Calculated properties

[r2SCAN+rVV10] lead indium telluride Pb3InTe4 (Fm-3m, No. 225): volume = 33.5 Å³/atom
[GGA-PBEsol] CaTi2Ge2O9 (R-3c): volume = 11.2 Å³/atom
[r²SCAN] Fe-Co-Ni compound FeCoNi6 (Fm-3m, No. 225): volume = 10.7 Å³/atom
[r²SCAN] nickel boride Ni3B (R-3c, No. 167): volume = 9.8 Å³/atom; vs expt.: Ni3B (Pnma): volume 9.48 Å³/atom (293 K, diffraction)
[r²SCAN] GeNb9O9Cl20F (Cm, No. 8): volume = 21.9 Å³/atom
[GGA-PBEsol] tantalum nickel boride TaNi2B2 (I4/mmm, No. 139): volume = 9.5 Å³/atom
[r2SCAN+rVV10] Sr2AuTe (R-3m): volume = 34.5 Å³/atom
[r²SCAN] δ-AlO(OH) (Pmn21, No. 31): volume = 7.0 Å³/atom; vs expt.: volume 7.05 Å³/atom (diffraction)